- Ta₅Si₃ [Fmmm], point defect In_Si (10-fold site), 1-in-12 replacement: r²SCAN+SOC (remark: doubtful: it includes the strain energy of another functional's geometry) substitutional energy 1.9 eV
- W₄C₃Si [P6₃/mmc]: MACE-MPA-0 (machine-learned potential) C44 70.72 GPa, VRH Poisson's ratio 0.368
- K2Na2SSe [P4mm], Te substituting for S, 1 in 4: SOGGA substitutional energy 0.5 eV
- PdRu6 [C2/m]: MACE-MPA-0 (machine-learned potential) volume 14 Å³ per atom
- AcGaF₆ [R3̄m], point defect Oᵢ⁰, periodic cell with 24 atoms: GGA-PBEsol theoretical gap between the highest occupied and lowest unoccupied levels 1.552 eV
- IrNi₃CuAl₅ [P4mm], point defect Al_Ni⁰ (next to 8 Al), 40-atom cell, μi = μi(pure element): GGA-PBEsol defect formation enthalpy ΔHf 1.7 eV
- RbKC₂ [Pnma], (010) slab, 8.6 Å thick layer: r²SCAN+D3(BJ)-ATM E_vac − E_CBM 0.5 eV
- Cs₂PbPdCl₆ [Fm3̄m], point defect Pt_Pd, 1-in-4 replacement: rev-vdW-DF2 electronic DOS in a window of about ±0.4 eV centered on the Fermi energy 0.368 states/eV per atom
- CaMgLa₂ [P4mm], point defect Ca_Mg⁰, 32-atom cell, μi = μi(pure element): MACE-MPA-0 (machine-learned potential) defect formation enthalpy ΔHf 0.5 eV
- Sr4CrFeO6 [C2/m]: r²SCAN (remark: not the ground state; doubtful: the run may have ended in a false, metastable or unconverged electronic or spin state) me* 1.12 m0
- Ca2SnS2O2 [Pbam]: r²SCAN volume 18 Å³ per atom
- LaY₄In₅ [P4/mmm], point defect Zr_Y (site 1 of 2), 1-in-16 replacement: r²SCAN electronic DOS in a window of about ±0.4 eV centered on the Fermi energy 0.584 states/eV per atom
- MoRhP [Pnma]: r²SCAN electronic DOS in a window of about ±0.4 eV centered on the Fermi energy 0.426 states/eV per atom
- K₂AuCoO₄ [Amm2], (010) slab, 6.6 Å thick layer: HISS E_vac − E_CBM 1.9 eV
- NbIr [P4/mmm], Pd substituting for Nb, 1 in 16: r²SCAN+SOC electronic DOS in a window of about ±0.4 eV centered on the Fermi energy 0.756 states/eV per atom
- Ag₈As [I4/mmm]: MACE-MPA-0 (machine-learned potential) formation energy per atom 0.0 eV per atom
- GaS [C2/m], two-dimensional structure, 1 monolayer: MS1 theoretical direct band gap 2.936 eV [experiment: bulk GaS (P63/mmc): smallest direct gap 2.92 eV (modulated reflectance at room temperature)]
- Hf₅IrGa₂ [Fmmm], point defect V_Ga⁰, periodic cell with 32 atoms: r²SCAN average outward displacement of the defect's nearest neighbors -0.015 Å, displacement d_max of the most displaced host atom 0.303 Å
- ZrNiZn₃ [P1̄], point defect Cd_Zn (6-fold site), 1-in-18 replacement: r²SCAN electronic DOS in a window of about ±0.4 eV centered on the Fermi energy 0.528 states/eV per atom
- Nb₈W [I4/mmm], (110) slab, 6.9 Å thick layer: PET-OMAD-S (machine-learned potential) γ_surf 2.2 J/m²
- MgZn₄Se₄Te [Imm2]: HSEsol theoretical direct band gap 2.024 eV
- YbRu₂Si₂, slab cut parallel to the (100) plane, with a thickness of about 8 Å: GGA-PBEsol theoretical band gap 0.0 eV
- SrNiGe3 [I4mm], (100) surface, 8.7 Å film: rev-vdW-DF2 (remark: doubtful) electronic DOS in a window of about ±0.2 eV centered on the Fermi energy 0.430 states/eV per atom
- In₄Se₃S [P6₃mc], point defect Bi_Se (site 3 of 3), 1-in-18 replacement: mBEEF (remark: doubtful: it includes the strain energy of another functional's geometry) substitutional energy 2.3 eV